Simulation summary

Q: What does PET-OMat-S (machine-learned potential) give for marcasite-type FeSe2 [Pnnm]?
A: The mean κ_lat (T = 300 K) is 26.64 W m⁻¹ K⁻¹ and the direction-averaged lattice contribution to the thermal conductivity at 300 K with every element isotopically pure is 31.97 W m⁻¹ K⁻¹.
As measured, it has a thermal conductivity of 7.96 W/(m K) (polycrystal, 99.7% dense, 300 K, less the electrons' part, laser flash).